Q: What does r2SCAN give for HfTi2 (space group P6/mmm) (on the lattice of HfZr2) (remark: doubtful)?
A: The phonon contribution to the basal-plane electrical resistivity at 300 K is 110.5 μΩ·cm, the phonon-limited electrical resistivity ρc at 300 K is 128.5 μΩ·cm, the EPC constant λ is 0.295 and the electron mean free path λ (300 K) is 3.913 nm.

Task: estimate the LDA result for Y₃MgN (space group Pm-3m).
Answer: V/N 21.8 Å^3/atom

Q: What does HSE06 give for SnAgMg (space group F-43m) (remark: doubtful: it includes the strain energy of another functional's geometry)?
A: The formation energy is -0.15 eV atom⁻¹.

Q: What does PBEsol give for CdMgO₂ (space group I-42d) (at p = 12 GPa)?
A: The lowest zone-center optical phonon frequency (negative if imaginary) is 108.7 cm^-1, the one-third of the trace of the high-frequency dielectric tensor is 4.578, the mean long-wavelength refractive index is 2.140 and the birefringence (ne − no) is 0.039.

Task: estimate the r2SCAN+D3(BJ)-ATM result for Tl3BO3 (space group P63/m) (remark: doubtful: it includes the strain energy of another functional's geometry).
Answer: formation energy -1.46 eV atom⁻¹

Q: What does LDA give for Sc2AlN3 (space group Pmmm)?
A: The lowest zone-center optical phonon frequency (negative if imaginary) is 142.7 cm^-1.

Q: What does r2SCAN give for BaCuGe3 (space group I4mm)?
A: The phonon contribution to the basal-plane electrical resistivity at 300 K is 10.77 μΩ·cm, the phonon-limited electrical resistivity ρc at 300 K is 75.52 μΩ·cm, the EPC constant λ is 0.302 and the electron mean free path λ (300 K) is 14.34 nm.

Task: estimate the HSE06 result for Hg₂ZnAu₆Pt₃ (space group Cmm2) ((100)-plane biaxial strain: -2%).
Answer: density of states N(E) averaged over approximately EF ± 0.4 eV 0.244 states/eV per atom and mean in-plane stress σ∥ (positive = tensile) -2.222 GPa

Q: What does AM05+U give for Pt₂HfO₆ (space group P-31m)?
A: The one-third of the trace of the high-frequency dielectric tensor is 7.978, the mean long-wavelength refractive index is 2.825 and the birefringence (ne − no) is -0.315.

Q: What does r2SCAN give for zircon-type hafnium orthosilicate (uniaxial strain ∥ [110]: -1%)?
A: The lowest zone-center optical phonon frequency (negative if imaginary) is 141.4 cm^-1, the κl,avg (300 K) is 20.38 W/mK, the lattice thermal conductivity perpendicular to the c axis at 300 K is 19.79 W/mK, the lattice contribution to the c-axis thermal conductivity at 300 K is 21.54 W/mK and the average κL at 300 K (isotopically pure) is 20.52 W/mK.
As measured, unstrained HfSiO4 (I41/amd) has a thermal conductivity of 13.3 W/(m K) (polycrystal, 97.6% dense, 303 K, laser flash and hot disk) and a thermal conductivity of 11 W/(m K) (polycrystal, 295 K).

Q: What does HSE06 give for In₃Rh₂ (space group P-3m1) (remark: without LO-TO splitting)?
A: The highest-frequency Γ mode without LO–TO splitting is 196 cm^-1.

Q: What does HSEsol give for MoCa₂O₅ (space group C2) (at p = 3 GPa)?
A: The calculated energy band gap is 4.52 eV.

Task: estimate the r2SCAN result for In₂Sc₃LuN₆ (space group P3m1).
Answer: formation energy -1.42 eV atom⁻¹

Q: What does PET-OMAD-S (machine-learned potential) give for In5N2PAs2 (space group R3m) (+1.6% biaxial strain in the (0001) plane) (remark: without LO-TO splitting)?
A: The highest-frequency Γ mode without LO–TO splitting is 513 cm^-1.

Q: What does vdW-DF2 give for IrRuLaP₂ (space group I-4m2)?
A: The density of states N(E) averaged over approximately EF ± 0.2 eV is 0.478 states/eV per atom.

Task: estimate the PBEsol result for ZrHf₅Mg₃ (space group Cm).
Answer: density 8.824 g/cm³, mean distance to the closest neighbouring atom 3.053 Å, cell length a 5.490 Å, length of lattice vector b 9.508 Å, c-axis lattice parameter 7.837 Å and β (conventional cell) 103.5 degrees

Q: What does HSE12 give for Bi₂MgSrCs₂ (space group P-4m2)?
A: The V/N is 44.3 Å^3/atom.

Task: estimate the PBEsol result for Cd₃PbS₂Te₂ (space group P3m1).
Answer: hole effective mass mh* harmonically averaged over directions 0.287 m_e

Q: What does GFN1-xTB (tight binding) give for MoTiWS₆ (space group P3m1) (remark: doubtful: it relaxed to a cell whose proportions differ from the given one's by over 8%)?
A: The calculated energy band gap is 0.00 eV.

Task: estimate the PBEsol+SOC result for rhombohedral lanthanum orthoferrite (space group R-3c).
Answer: calculated energy band gap 0.00 eV

Task: estimate the HSE06 result for WV₄ (space group R-3m).
Answer: density of states N(E) averaged over approximately EF ± 0.2 eV 1.130 states/eV per atom

Q: What does GW (G0W0 from r2SCAN) give for SnSi₅ (space group Imm2)?
A: The calculated energy band gap is 0.92 eV.

Task: estimate the MACE-MPA-0 (machine-learned potential) result for PbSnGe₂Si₂ (space group P-1).
Answer: V/N 26.4 Å^3/atom

Task: estimate the PET-OMat-S (machine-learned potential) result for Cd2SSe (space group Pmn21).
Answer: κl,avg (300 K) 9.553 W/mK and average κL at 300 K (isotopically pure) 9.803 W/mK

Q: What does PBEsol give for alpha-lithium nitridoborate?
A: The lowest zone-center optical phonon frequency (negative if imaginary) is 121.5 cm^-1.

Q: What does rev-vdW-DF2 give for La₆AsP₂Sb₃ (space group C2/m)?
A: The V/N is 31.4 Å^3/atom.

Q: What does PBEsol give for SnSrK₂Te₄ (space group I-42m) (uniaxial strain ∥ [100]: -0.75%)?
A: The strain energy Es is 0.183 meV atom⁻¹ and the σ (uniaxial, tension positive) is -0.225 GPa.

Q: What does PBEsol+DMFT give for PdCo₄Fe (space group P2/m)?
A: The calculated energy band gap is 0.00 eV.

Task: estimate the PBEsol result for CoPt8 (space group I4/mmm) (at 5 GPa).
Answer: spin polarization near the Fermi level -33.38 % and largest atomic spin magnetic moment 2.092 Bohr magnetons

Q: What does HSE06+D3 give for BiInCl₆ (space group P312)?
A: The calculated energy band gap is 4.54 eV.

Q: What does r2SCAN give for Cd₈S₆SeTe (space group R3m)?
A: The lowest zone-center optical phonon frequency (negative if imaginary) is 16.98 cm^-1.

Q: What does PBEsol give for aluminum tetraoxycarbide (Al₄CO₄) (space group Cmc2₁) (uniaxial strain ∥ [001]: +0.75%)?
A: The lowest zone-center optical phonon frequency (negative if imaginary) is 150.8 cm^-1.